Simulation summary

formula & symmetry & system & lab value & theory & remark & maximum zone-center phonon frequency (no LO-TO splitting) [cm^-1] \\
\hline
dhcp Pd & - & - & - & GFN1-xTB (tight binding) & without LO-TO splitting & 188 \\
GeSnO$_4$ & Cmmm, #65 & - & - & DFT (PBEsol) & without LO-TO splitting & 773 \\
PbTiO$_3$ & R3m, #160 & keeping the BaTiO$_3$ lattice & unstrained PbTiO3 (tetragonal perovskite, P4mm): highest zone-centre phonon = 626.8 cm⁻¹ (ceramic, 300 K, unpolarised Raman) & DFT (PBE) & without LO-TO splitting & 572 \\
BaAl2HfO6 & Imm2 & - & - & MACE-MPA-0+D3(BJ) (machine-learned potential) & without LO-TO splitting & 763 \\
LiTi$_3$S$_6$ & P-3m1, #164 & - & - & PBE+D3(BJ) & without LO-TO splitting & 433 \\
hexagonal close-packed Ni & - & - & - & DFT (PBEsol) & without LO-TO splitting & 305 \\
Mg2TiGeO6 & R3 & - & - & SevenNet-l3i5 (machine-learned potential) & without LO-TO splitting & 676 \\
Ge$_2$Si & I-4m2, #119 & - & - & r2SCAN meta-GGA & without LO-TO splitting & 408 \\
hexagonal WS$_2$ & - & (0001) in-plane biaxial strain of +3% & WS2 (P63/mmc): highest zone-centre phonon = 438 cm⁻¹ (at 300 K, by infrared reflectance, on a pressed pellet) & r²SCAN+rVV10 & without LO-TO splitting & 426 \\
BiSbSeTe$_2$ & R3m, #160 & (0001) in-plane biaxial strain of +3.6% & - & PBEsol+D3(BJ) & without LO-TO splitting & 165 \\
gamma-GaSe & - & - & highest zone-centre phonon = 307.4 cm⁻¹ (γ, single crystal, 298 K, A1 mode, Raman scattering) & SevenNet-0+D3(BJ) (machine-learned potential) & without LO-TO splitting & 285 \\
Mg2AsCl & R3m & - & - & PET-OMat-S+D3(BJ) (machine-learned potential) & without LO-TO splitting & 331 \\
Nb$_3$AsP$_2$ & Fdd2, #43 & - & - & PET-OMat-S (machine-learned potential) & without LO-TO splitting & 377 \\
Pb$_2$SeTe & R3m, #160 & - & - & SevenNet-l3i5 (machine-learned potential) & without LO-TO splitting & 138 \\
BaSrZr$_2$O$_6$ & Amm2, #38 & - & - & SevenNet-0 (machine-learned potential) & without LO-TO splitting & 737 \\
α-Ti & - & (0001) in-plane biaxial strain of +1.6% & - & GFN1-xTB (tight binding) & without LO-TO splitting & 305 \\
zinc-blende CoN & - & -3.6% [111] uniaxial strain & - & PET-OMAD-S (machine-learned potential) & without LO-TO splitting & 643 \\
LiLaRu$_2$O$_6$ & P4/mmm, #123 & - & - & SevenNet-l3i5 (machine-learned potential) & without LO-TO splitting & 656 \\
InAsSTe$_2$ & - & ultrathin sheet & - & DFT (PBEsol) & without LO-TO splitting & 236 \\
alpha-GeSe & Pnma, #62 & (100)-plane biaxial strain: +2%, cell clamped out of plane & unstrained GeSe (gamma, hexagonal layered, P63mc): highest zone-centre phonon = 269 cm⁻¹ (Raman spectroscopy) & rVV10 & without LO-TO splitting & 211 \\
MgFeF$_4$ & Cmmm, #65 & -2.25% strain along the [001] axis, no transverse cell relaxation & - & DFT (PBEsol) & without LO-TO splitting & 526 \\
Ag$_9$InBi$_2$ & P-6m2, #187 & - & - & PET-OMAD-S (machine-learned potential) & without LO-TO splitting & 165 \\
TiGe & F-43m, #216 & - & - & MACE-MPA-0 (machine-learned potential) & without LO-TO splitting & 227 \\
La$_2$TiVO$_6$ & Fm-3m, #225 & - & - & PET-OMat-S (machine-learned potential) & without LO-TO splitting & 730 \\
In2GaN3 & Imm2 & - & - & DFT (PBEsol) & without LO-TO splitting & 614 \\
SnSi$_3$Ge$_4$ & Pmm2, #25 & - & - & DFT (PBE) & without LO-TO splitting & 390 \\
CdZn3O4 & P3m1 & +4.5% uniaxial strain along [0001] & - & DFT (PBEsol) & without LO-TO splitting & 546 \\
AlBNP & P-6m2, #187 & - & - & PBE+D3(BJ) & without LO-TO splitting & 1022 \\
CrFeZnGa & P4mm, #99 & - & - & SevenNet-0 (machine-learned potential) & without LO-TO splitting & 196 \\
ScIn$_2$AlO$_6$ & R3, #146 & - & - & SevenNet-l3i5 (machine-learned potential) & without LO-TO splitting & 620 \\
NiAs-type CrSb & - & at a pressure of 15 GPa & - & MACE-MPA-0 (machine-learned potential) & without LO-TO splitting & 279 \\
BaPbPBr & Pmm2 & - & - & DFT (PBEsol) & without LO-TO splitting & 262 \\